First-principles data

When Sn incorporated on the P sublattice in Al$_3$PAsSb [P3m1, No. 156] (1/4 substitution) is calculated with DFT (PBEsol), the computed largest energy gap near the Fermi level is 0.323 eV and the computed energy separation between the highest filled and lowest empty states is 0.000 eV.
When Br incorporated on the Se sublattice in In$_4$Te$_2$SeS [P3m1, No. 156] (1/4 substitution) is calculated with PBE0, the computed largest energy gap near the Fermi level is 0.665 eV and the computed energy separation between the highest filled and lowest empty states is 0.000 eV.
When cooperite (PtS) is calculated with DFT (PBEsol), the computed bandgap energy is 0.5 eV. Experimentally, PtS (P42/mmc) has an optical gap of 0.8 eV (tetragonal, B17, polycrystal).
We ran DFT (r2SCAN) on a two-dimensional (2D) nanosheet of BN and found that its electron affinity χ is 0.8 eV.
When the (10-10) surface plane of wurtzite AlAs (d$_{slab}$ = 10.5 Å) is calculated with DFT (PBE), the mean nearest-neighbour distance is 2.444 Å, the extent of the slab's atomic coordinates along the surface normal is 8.694 Å and the closest atom–atom distance is 2.378 Å.
We ran HSE06@PBE on the (10-10) surface of wurtzite ZnS [P63mc] (13.3 Å film) and found that its electron affinity χ is 3.5 eV. Measurements on ZnS (phase not stated) find an electron affinity of 3.9 eV (300 K).
We ran DFT (PBEsol) on Mg$_3$H$_2$Cl$_4$ [I4/mmm, No. 139] (remark: without LO-TO splitting) and found that its ω$_{max}$(Γ) is 1677 1/cm.
We ran DFT (r2SCAN) on the (11-20) surface of In2PSb [P3m1] (6.7 Å film) and found that its specific surface energy is 0.5 J m⁻².
We ran PET-MAD-S 1.6 (machine-learned potential) on Pb incorporated on the Al sublattice (site 1 of 2) in Al$_4$C$_3$ [C2/m, No. 12] (+1.2% (11-20) epitaxial strain, dopant fraction 1/16) and found that its substitution energy is 4.7 eV.
We ran DFT (PBE) on N substituting for C in Si2CO6 [C2] (1 in 4) and found that its maximum atom-resolved spin moment is 0.290 μB.
When Sn$_2$Hf$_2$S$_3$TeSe$_4$ [Pm, No. 6] is calculated with SevenNet-0 (machine-learned potential) (remark: doubtful: it includes the strain energy of another functional's geometry), the ΔH$_{mix}$ relative to Hf$_2$Sn$_2$S$_3$Se$_5$ (Pm) and Hf$_2$Sn$_2$S$_3$Te$_5$ (Pm) is -14.39 meV/atom.
We ran PET-OMat-S (machine-learned potential) on SnCa$_2$Sr$_2$Ge [Pmn2$_1$, No. 31] and found that its incompressibility is 29 GPa.
We ran PW91 on the (1 0 0) surface plane of IrTiSi$_2$ [Pmn2$_1$, No. 31] (d$_{slab}$ = 3.9 Å) (remark: doubtful: it includes the strain energy of another functional's geometry) and found that its specific surface energy is 1.5 J m⁻².
We ran PET-OMat-S (machine-learned potential) on 1T-TiLiS$_2$ [P-3m1, No. 164] and found that its volume is 16 Å3/atom. When it is measured, the volume is 16.03 Å³/atom (diffraction).
We ran DFT (LDA) on the (0 1 0) surface plane of Zr$_2$HfN$_3$ [Immm, No. 71] (d$_{slab}$ = 4.5 Å) (remark: doubtful: it includes the strain energy of another functional's geometry) and found that its specific surface energy is 1.9 J m⁻².
When NiSi [Pmmn, No. 59] is calculated with DFT (PBE), the formation energy is -0.4 eV per atom. Measurements on NiSi (Pnma) find a formation enthalpy of -20.6 kcal/mol (298 K).
When a two-dimensional (2D) nanosheet of alpha-AgF$_2$ (2L) is calculated with rev-vdW-DF2, the density of states N(E) averaged over approximately E$_F$ ± 0.2 eV is 0.560 states/eV per atom.
We ran PET-OMat-S (machine-learned potential) on the (1 1 0) surface plane of B2 CoSi (d$_{slab}$ = 9.8 Å) and found that its specific surface energy is 0.8 J m⁻².
When the (11-20) surface of Y2O2Se [P-3m1] (7.7 Å film) is calculated with DFT (PBE), the specific surface energy is 1.0 J m⁻².
When a sheet of PbO [P4/nmm] (1 layer) is calculated with r2SCAN+rVV10, the ionization energy is 5.0 eV.
When P substituting for O (2-fold site) in PbTiO3 [Cmm2] (under -2.4% of biaxial strain in the (110) plane, 1 in 24) is calculated with DFT (LDA), the M$_{tot}$ per cell is 1 μB and the maximum atom-resolved spin moment is 0.477 μB.
We ran DFT (PBEsol) on TaSSe [P3m1] (remark: doubtful) and found that its density of states N(E) averaged over approximately E$_F$ ± 0.4 eV is 0.638 states/eV per atom.
We ran PET-OMat-S (machine-learned potential) on a neutral missing Cd atom (site 2 of 2) in Zn$_3$Cd$_2$MgO$_6$ [P3m1, No. 156] (36-atom supercell, referenced to the pure elements) and found that its energy of formation is 4.3 eV.
When ZnHgSe$_2$ [P6$_3$mc, No. 186] is calculated with Stillinger-Weber (force field), the volume is 25 Å3/atom.